Simulation summary

r²SCAN predicts that SnInCuTe4 (space group I-4, no. 82) has a formation energy of -0.29 eV/atom.
PET-OMat-S (machine-learned potential) predicts that Zn2STe (space group P3m1, no. 156) (+1.5% axial strain in the [0001] direction) has a volume of 25.0 Å³/atom.
r²SCAN predicts that Au2SbAsS4 (space group P1) (-2% biaxial strain in the (010) plane) has a lowest optical phonon at the zone centre (negative if imaginary) of 36.00 cm⁻¹, a mean electronic relative permittivity of 8.290 and a long-wavelength refractive index (mean over directions) of 2.879.
r²SCAN predicts that NbK3S4 (space group I-43m, no. 217) (lattice parameters set to Tl3NbS4 values) has a static dielectric constant of 9.2.
HSE06 gives CeAgGe (space group P63mc) a calculated band gap of 0.00 eV.
PBEsol gives InCuAu4 (space group P3m1, no. 156) a density of states within about 0.2 eV of the Fermi level of 0.275 states/eV per atom, a Drude plasma energy (mean over directions) of 6.755 eV, a Drude plasma energy (in the basal plane) of 6.701 eV, a Drude plasma energy (along c) of 6.861 eV, a resistivity times mean free path, ρλ (mean over directions) of 11.46 10⁻¹⁶ Ω m² and a resistivity times mean free path, ρλ (in the basal plane) of 10.92 10⁻¹⁶ Ω m².
r²SCAN predicts that cesium auride (CsAu) (space group Cmcm, no. 63) has a volume of 40.2 Å³/atom. In experiments on CsAu (Pm-3m), the volume is 38.71 Å³/atom (diffraction).
HISS predicts that ZrMo2O8 (space group C2/c) (+2% uniaxial strain along [100]) has a calculated band gap of 5.04 eV.
rev-vdW-DF2 predicts that InAuNi2 (space group P4/mmm, no. 123) has a calculated band gap of 0.00 eV.
PBEsol gives BaSrMg (space group F-43m) an elastic constant C44 of 2.58 GPa, a Drude plasma energy (mean over directions) of 2.454 eV, a resistivity times mean free path, ρλ (mean over directions) of 22.36 10⁻¹⁶ Ω m², a Poisson's ratio (Hill average) of 0.373, a longitudinal speed of sound in a polycrystal of 2.508 km/s and a transverse speed of sound in a polycrystal of 1.127 km/s.
r²SCAN predicts that Mg6SeTe5 (space group R3, no. 146) has a density of 3.682 g/cm³, a mean distance to the nearest neighbour of 2.709 Å, a lattice constant a of 7.821 Å, a lattice constant c of 22.04 Å and a mean distance from the Mg site to its 4 nearest neighbours of 2.764 Å.
HSE06 gives PbIrZrLi (space group F-43m, no. 216) a bulk modulus of 145 GPa.